{"formula": "LiFe2ZnAs2 (lithium iron zinc arsenide)", "sg": "No. 99", "case": "+1% uniaxial strain along [001]", "xc": "DFT-PBE", "volume [Å³/atom]": 14}
{"formula": "Mg3CdS2Se2", "sg": "No. 35", "xc": "DFT-PBE", "volume [Å³/atom]": 26}
{"formula": "Ba2PbTi3O9 (barium lead titanium oxide)", "sg": "No. 164", "xc": "DFT-PBEsol", "volume [Å³/atom]": 12}
{"formula": "α-titanium", "xc": "DFT-r2SCAN", "volume [Å³/atom]": 17, "experiment": "volume 17.66 Å³/atom (diffraction)"}
{"formula": "Ti2NbMoC4", "sg": "R3m", "xc": "optB88-vdW", "volume [Å³/atom]": 11}
{"formula": "tetradymite-type Sb2SeTe2", "sg": "No. 166", "case": "-1.6% biaxial strain in the (0001) plane", "xc": "PBE+D3(BJ)", "volume [Å³/atom]": 29, "experiment": "unstrained Sb2SeTe2 (R-3m): volume 30.32 Å³/atom (302 K, diffraction)"}
{"formula": "VCu2Sn", "sg": "Ama2", "xc": "DFT-PBE", "volume [Å³/atom]": 15}
{"formula": "thortveitite-type In2Ge2O7", "sg": "C2/m", "case": "at 5 GPa", "xc": "DFT-PBEsol", "volume [Å³/atom]": 13, "experiment": "In2Ge2O7 (C2/m) at ambient pressure: volume 12.54 Å³/atom (diffraction)"}
{"formula": "body-centered tetragonal indium", "xc": "optB86b-vdW", "volume [Å³/atom]": 27, "experiment": "volume 26.14 Å³/atom (diffraction)"}
{"formula": "Zr-Al compound ZrAl", "sg": "No. 221", "xc": "CHGNet 0.3.0 (machine-learned potential)", "volume [Å³/atom]": 20}
{"formula": "Mg2Zn3O5 (magnesium zinc oxide)", "sg": "No. 160", "case": "-0.75% biaxial strain in the (11-20) plane", "xc": "rigid-ion Morse (force field)", "volume [Å³/atom]": 12}
{"formula": "W3Mo", "sg": "Cmmm", "xc": "DFT-PBEsol", "volume [Å³/atom]": 16}